Simulation summary

r2SCAN predicts that ScRh3 (space group Pm-3m) has a shear modulus of 92 GPa and an elastic modulus (E) of 240 GPa. r2SCAN predicts that Co16Ge8ReTi7 (space group Fm-3m) has a shear modulus of 93 GPa and an elastic modulus (E) of 243 GPa. r2SCAN gives LiAlO2 (space group I41/amd) an average volume per atom of 8 Å³ per atom. Measurements on LiAlO2 (P41212) find a volume of 10.52 Å³/atom (diffraction). r2SCAN predicts that BiNa3O6Zn2 (space group C2/m) has a K_0 of 105 GPa. r2SCAN+rVV10 predicts that the (11-23) surface of PtBrCl (space group R-3m) has a γ_surf of 0.2 J m-2. r2SCAN gives ε-Ti2N (space group P42/mnm) a shear modulus of 123 GPa and an elastic modulus (E) of 310 GPa. GW (G0W0 from r2SCAN) gives Al2S3 (space group R-3c) a theoretical energy gap of 3.9 eV. As measured, Al2S3 (wurtzite) has a band gap of 4.1 eV (298 K). r2SCAN+rVV10 gives LaYO2(O2) (space group Cm) a flatness of the Wulff construction of 1.05. r2SCAN+rVV10 predicts that LaLuO2 (space group R-3m) has a shear modulus of 100 GPa and an elastic modulus (E) of 242 GPa. a search for surface states (r2SCAN+rVV10) predicts that HgTe3Zn2 (space group Cc) (remark: may differ on a face or cut of like energy) has a theoretical in-gap extent of unoccupied surface states below the bulk CBM of 0.00 eV, a theoretical energy by which filled surface states extend into the bandgap of 0.00 eV and a theoretical part of the energy gap E_g taken up by surface states of 0.00 eV. r2SCAN predicts that a (001)-oriented surface of AgTi4Zn (space group P4/mmm) has a γ_surf of 1.4 J m-2. r2SCAN gives Ba2MgUO6 (space group Fm-3m) a K_0 of 116 GPa. r2SCAN gives a (11-2)-oriented surface of F5FeNa2 (space group C2/c) a γ_surf of 0.4 J m-2. the RPA on parting layers (on PBEsol's orbitals, with r2SCAN+rVV10's spacing and relaxation) predicts that NdHBr2 (space group P63/mmc) has a RPA exfoliation energy of 10.9 meV Å⁻². r2SCAN+rVV10 gives Bi25O38 (space group P1) a formation energy of -1.3 eV atom⁻¹. r2SCAN predicts that Y3BiO7 (space group Cmcm) has a ρ_calc of 6.42 g cm⁻³, an energy relative to the most stable decomposition products of 11 meV/atom and an E_coh of 6.12 eV atom⁻¹. PBE0 predicts that MgO6Ta2 (space group Pbcn) has a magnetic moment per atom of 0.0 Bohr magnetons per atom. r2SCAN+rVV10 gives S3Sb16Se21 (space group P-1) a shear modulus of 14 GPa and an elastic modulus (E) of 35 GPa. HSE06 predicts that Ca3MgTe4 (space group P4/mmm) has a theoretical energy gap of 2.1 eV. r2SCAN+rVV10 predicts that a (11-20)-oriented surface of Sb2SnTe3 (space group P3m1) has an E_vac − E_F of 4.5 eV. r2SCAN+rVV10 gives a (11-20)-oriented surface of Cl6Mg2Sr (space group P-31m) a γ_surf of 0.4 J m-2. r2SCAN+U predicts that perovskite CrDyO3 (remark: 4f levels left out) has a theoretical minimum direct band gap of 3.06 eV. Experiment gives CrDyO3 (Pnma) a band gap of 3.28 eV (powder, UV-Vis diffuse reflectance). HSE06 predicts that Ga24WB7N32 (space group P1) has a theoretical energy gap of 1.3 eV. r2SCAN predicts that a (10-14)-oriented surface of N2V3 (space group R-3c) has a γ_surf of 2.5 J m-2. an optimally tuned hybrid (PBE-based, with a spin-orbit correction) gives Ag2SiTe4Zn (space group I-4) a theoretical E_g^dir − E_g (optimally tuned hybrid) of 0.00 eV. PBEsol gives LiPt7 (space group Fm-3m) a theoretical energy gap of 0.0 eV. r2SCAN+rVV10 predicts that GeO6Te2 (space group P2_1/c) has a magnetic moment per atom of 0.0 Bohr magnetons per atom. HSE06 predicts that AsSe2 (space group C2/m) has a theoretical minimum direct band gap of 0.99 eV and a theoretical band gap including spin-orbit coupling of 0.94 eV. r2SCAN gives CuGa2SbTe2 (space group I-4m2) a ρ_calc of 5.76 g cm⁻³, an energy relative to the most stable decomposition products of 10 meV/atom and an E_coh of 3.07 eV atom⁻¹. r2SCAN+rVV10 gives PdRb2Se2 (space group Immm) a shear modulus of 15 GPa and an elastic modulus (E) of 40 GPa. r2SCAN predicts that Co8RuGe8Te7 (space group P1) has a formation energy of 0.0 eV atom⁻¹. HSE06 predicts that BLaN2 (space group P-1) has a magnetic moment per atom of 0.0 Bohr magnetons per atom.